formula	space group	case	functional	remark	result	lab value
Fe1 Na1 O2	Pmc21	-	r2SCAN+U	-	maximum local magnetic moment 3.70 μB; saturation magnetization 0.00 T; energy of the lowest non-ferromagnetic order relative to the ferromagnetic state -268 meV per magnetic atom	Fe1 Na1 O2 (R-3m): saturation moment per atom = 1.25 μB (in a saturating field, pulsed-field magnetization to 25 T); Fe1 Na1 O2 (β, Pna21): ordered moment = 4.2 μB (for Fe, 290 K)
In2 Pt1 Y1	Cmcm	compare: elements	LDA	-	LDA equilibrium volume 20.82 Å3/atom; E_form calculated within the LDA -0.831 eV/atom	-
Ge1 Hf1 Pt2	P63/mmc	-	r²SCAN	-	formation energy per atom -0.89 eV/atom	-
RbSmS2	R-3m	-	r2SCAN+rVV10	-	density ρ 4.41 g/cm^3; energy above the lowest-energy combination of other phases -174 meV atom⁻¹	-
Ag4P2O7	Fmm2	-	r²SCAN	-	density ρ 5.21 g/cm^3; cohesive energy (E_coh) 4.30 eV/atom	Ag4P2O7 (phase not stated): density = 5.306 g/cm³ (280.7 K)
B1 Be3 C1	Cmcm	NM calculation	r²SCAN	-	density ρ 2.31 g/cm^3; cohesive energy (E_coh) 5.14 eV/atom; N(EF) 0.10 per eV per atom	-
Fe5 Li4 Mo1 O10	P1	-	r²SCAN	-	density ρ 5.10 g/cm^3; energy above the lowest-energy combination of other phases 71 meV atom⁻¹; cohesive energy (E_coh) 4.98 eV/atom	-
As2 Cd1 La1 Li1	P-3m1	-	r²SCAN	-	total magnetic moment per atom 0.00 μB/atom	-
Co1 Mn2 O6 Ta1	P1	-	r²SCAN	-	density ρ 6.82 g/cm^3; energy above the lowest-energy combination of other phases 68 meV atom⁻¹; cohesive energy (E_coh) 5.82 eV/atom	-
Sr4PbO5	C2/m	-	HSE06	-	theoretical electronic band gap 3.88 eV	-
Cu2 Fe1 O4 V1	C2/m	-	r2SCAN+U	-	density ρ 5.45 g/cm^3; energy above the lowest-energy combination of other phases 29 meV atom⁻¹	-
O4 Te3 U4	I4/mmm	-	r²SCAN	-	density ρ 9.95 g/cm^3; cohesive energy (E_coh) 6.20 eV/atom; N(EF) 0.27 per eV per atom	-
Ruddlesden-Popper Sr2ZrO4	I4/mmm	-	r²SCAN	the crystal is unstable	energy released on reaction with ice 1.02 eV per molecule	-
Al1 Ca1 O1 P1	P4/nmm	-	r²SCAN	the magnetic order is undecided	maximum local magnetic moment 0.13 μB; saturation magnetization 0.02 T; abs(P(EF)) 80 %; energy of the lowest non-ferromagnetic order relative to the ferromagnetic state 4 meV per magnetic atom	-
Li1 Rb2 Sb1	Cmcm	-	r2SCAN+rVV10	-	density ρ 3.22 g/cm^3; energy above the lowest-energy combination of other phases 1 meV atom⁻¹; cohesive energy (E_coh) 2.12 eV/atom	-
S2 Sc1 Tl1	P63/mmc	-	r2SCAN+rVV10	-	volume per atom 22.8 Å3/atom	-